Calculated properties

r2SCAN+rVV10 run on tetragonal calcium silicon nitride (#122) finished: formation enthalpy = -1.49 eV/atom
PBEsol run on monoclinic AlAg3La2 (#8) finished: bulk modulus B0 = 69 GPa
evGW0@PBEsol run on Ba2CuAgCd2S5 (Cm) finished: calculated direct band gap = 1.790 eV
r2SCAN run on trigonal Zn2CdBe3S6 (#156) finished: lowest optical phonon frequency at Γ (imaginary shown as negative) = 38.22 cm-1, mean phonon thermal conductivity κph at a temperature of 300 K = 10.37 W/m·K, lattice thermal conductivity κ⊥ (normal to c) at 300 K = 13.37 W/m·K, lattice thermal conductivity (κxx + κyy + κzz)/3 at 300 K with one isotope per element = 10.82 W/m·K
HISS run on rhombohedral MoTa4 (#166) finished: bulk modulus B0 = 223 GPa
r2SCAN run on PbSn2ZnS4 (Cm) (remark: doubtful) finished: CBM effective mass = 0.41 m₀
MACE-MPA-0 (machine-learned potential) run on tetragonal Au2Ti (#139), under uniaxial strain of +2.4% in the [100] direction, other dimensions fixed finished: strain energy = 6.149 meV atom⁻¹, uniaxial stress σ (positive in tension) = 4.354 GPa
MS-PBEl run on SrIr2Ge2 (Fmmm) finished: density of states within about 0.4 eV of the Fermi energy = 0.266 states/eV per atom
PBEsol run on RbCdSbF6 (P312) finished: formation enthalpy = -2.35 eV/atom
PBEsol run on trigonal In3Rh2 (#164), under uniaxial strain of -1.6% in the [0001] direction finished: lowest optical phonon frequency at Γ (imaginary shown as negative) = 103.7 cm-1
OFR2 run on tetragonal AgCu3Cl4 (#121) finished: formation enthalpy = -0.46 eV/atom
PBEsol run on hexagonal Al6PdGe2 (#189) finished: volume = 16.7 Å³ per atom
r2SCAN run on Ge3C (R-3m) finished: density of states within about 0.2 eV of the Fermi energy = 0.056 states/eV per atom, GH = 65.02 GPa, Hill-averaged Young's modulus = 159.6 GPa, C11 = 174.5 GPa, C12 = 58.80 GPa, C13 = 42.97 GPa
r2SCAN run on LaTiSi3 (P63/mmc) finished: bulk resistivity at room temperature = 23.8 μΩ cm
PBEsol run on delafossite silver indium oxide (remark: doubtful: it relaxed to a cell whose proportions differ from the given one's by over 8%) finished: volume = 14.7 Å³ per atom; vs experiment: volume 14.63 Å³/atom (diffraction)
r2SCAN run on LuWO4 (P2/c), at 5 GPa finished: a = 5.017 angstrom, b = 5.408 angstrom, unit cell dimension c = 5.113 angstrom, density ρ = 10.23 g/cm3, average nearest-neighbor distance ⟨dNN⟩ = 1.946 angstrom, shortest O–neighbor distance in the first coordination shell = 1.842 angstrom